First-principles data

Calculations on LaNaSe2 (space group P-3m1) with GW (G0W0 from HSE06) yield a computed E_g^dir of 3.834 eV.
Calculations on Hf3Si4C7 (space group R3m) with PBEsol yield a computed E_g^dir of 0.963 eV.
With B1WC, we obtain for Ti2HfS6 (space group P-31m) a computed E_g^dir of 1.632 eV.
Calculations on Ga3PAs2 (space group Imm2) with r2SCAN0 yield a computed E_g^dir of 2.640 eV.
Calculations on HfW2O8 (space group P-3m1) (+1.6% biaxial strain in the (0001) plane, other dimensions held) with DD-r2SCANH yield a computed E_g^dir of 6.934 eV.
Experimentally, CsI (Pm-3m) has a band gap of 6.2 eV. With HSE06, we obtain for B2 CsI a computed E_g^dir of 4.782 eV.
With HSE06, we obtain for LiKTe (space group P-6m2) (lattice parameters set to KLiSe values) a computed E_g^dir of 3.330 eV.
With PBEsol, we obtain for Ag2CdSnSTe3 (space group Cm) (-3% uniaxial strain along [010], other dimensions held) (remark: doubtful: the gap is so narrow that the bands may be crossed or inverted) a computed E_g^dir of 0.133 eV.
As measured, MgGeP2 (sphalerite, F-43m) has a band gap of 2.0 eV. With HSE06, we obtain for MgGeP2 (space group P-4m2) a computed E_g^dir of 1.120 eV.
Calculations on Ba2HgO3 (space group R-3m) with r2SCAN0 yield a computed E_g^dir of 4.395 eV.
In the lab, unstrained AlLaO3 (perovskite, R-3c) shows a band gap of 5.6 eV. With r2SCAN50+SOC, we obtain for rhombohedral perovskite AlLaO3 (+1.2% uniaxial deformation along [1-100]) a computed E_g^dir of 8.312 eV.
As measured, unstrained MgGeO3 (Pbca) has an optical gap of 5.68 eV (polycrystal, 295 K, diffuse reflectance). Calculations on post-perovskite MgGeO3 (space group Cmcm) ((010) plane strained biaxially by +1%) with HSE06 yield a computed E_g^dir of 4.555 eV.